DFT results

CoNiInSb (cobalt nickel indium antimonide) (#4), (001) facet, 15.3 Å thick film by vdW-DF2 -> work function 4.39 eV
K3VO4 (potassium vanadium oxide) (#121), (100) facet, 5.6 Å thick film by PBEsol -> VBM depth below vacuum 3.73 eV
Ag4Sn2Se5 (silver tin selenide) (#166), (10-11) facet, 7.2 Å thick film by HISS -> average DOS within approximately ±0.2 eV of the Fermi level 0.393 states/eV per atom
Mn-Fe-Co-Ni compound MnFeCo3Ni3 (#47), Mg_Mn, 1/4 substitution by MACE-MPA-0 (machine-learned potential) -> ΔE_sub 0.45 eV
TaW2MoP4 (tantalum tungsten molybdenum phosphide) (#187), (11-20) facet, 6.5 Å thick film by PBEsol -> γ_surf 2.69 J/m2
Nb-W-Co compound NbWCo6 (#187), Fe_Co (site 1 of 2), 1/18 substitution by PBEsol -> average DOS within approximately ±0.4 eV of the Fermi level 0.954 states/eV per atom
ordered ReS1.5Se0.5 (#2), nanosheet, 2-layer by TASK -> hole effective mass mh* harmonically averaged over directions 1.571 mₑ
La-Y-Pd-In compound LaYPd2In4 (#38), (010) facet, 6.8 Å thick film by r²SCAN+D3(BJ)-ATM (remark: doubtful: it includes the strain energy of another functional's geometry) -> γ_surf 1.29 J/m2
Tl2MnGeCl6 (#148), (10-10) facet, 8.3 Å thick film by r2SCAN (remark: not the ground state) -> electron affinity 2.99 eV
PoO2 (Fm-3m) by PBEsol -> atomic volume 13.5 Å^3/atom; vs observed: volume = 15.33 Å³/atom (diffraction)
Ba-Y-Pd-Ga compound BaYPd2Ga2 (#164), (11-20) facet, 9.0 Å thick film by HISS -> work function 3.18 eV
Ag2HgI4 (silver mercury iodide) (#121), (101) facet, 22.6 Å thick film by PBEsol -> VBM depth below vacuum 5.76 eV
Zr5Ni2 (P-1), neutral Ni-on-Zr antisite (site 3 of 3), 28-atom cell by r2SCAN -> average DOS within approximately ±0.4 eV of the Fermi level 1.042 states/eV per atom
BaCoF6 (R-3m), neutral F vacancy, 32-atom cell, from the pure elements by HSE06 (remark: doubtful: it includes the strain energy of another functional's geometry) -> formation energy E_f 0.73 eV
Co3Ni (P63/mmc), (10-10) surface, 8.5 Å film by LDA -> average DOS within approximately ±0.2 eV of the Fermi level 0.928 states/eV per atom, spin polarization ratio near the Fermi energy -55.14 %, largest local magnetic moment (spin contribution) 1.766 μB
RaBe2P2 (radium beryllium phosphide) (#139), (100) facet, 9.4 Å thick film by PET-MAD-S 1.6 (machine-learned potential) -> γ_surf 0.83 J/m2